Q: What does r²SCAN give for MnLa2BaO5 [P4/mbm]?
A: The enthalpy of formation is -3.02 eV per atom.

Q: What does HSE06 give for γ-AlH3?
A: The enthalpy of formation is -0.03 eV per atom.
Experiment gives it a formation enthalpy of -7.1 kJ/mol (powder, DSC).

Task: estimate the r²SCAN+rVV10 result for a (100) slab of SnCaF6 [Fm-3m].
Answer: semilocal ionisation potential IP = E_vac − EV 10.47 eV and electron affinity Eea calculated with a semilocal XC functional 3.83 eV

Q: What does r²SCAN give for the carbon self-interstitial in Ta2Hf2C3 [C2/m]?
A: The single-atom carbon binding energy in the host is 1.17 eV, the relaxation volume of one C interstitial is -0.2 Å^3 and the Δμ_tot of the cell upon incorporation of a single C atom is 0.00 Bohr magnetons.

Task: estimate the vdW-DF3-opt2 result for NbS3-I.
Answer: volume per atom 18.9 Å3/atom

Q: What does HSE06 give for Ta8La7SbO8N16 [P1]?
A: The net magnetization is 0.00 Bohr magnetons per atom.

Task: estimate the r²SCAN result for interstitial B in CsC2N5 [C2/c] (remark: with the framework broken).
Answer: single-atom boron binding energy in the host -0.87 eV

Task: estimate the HSE06 result for RhYO3 [Pnma].
Answer: calculated Eg 2.63 eV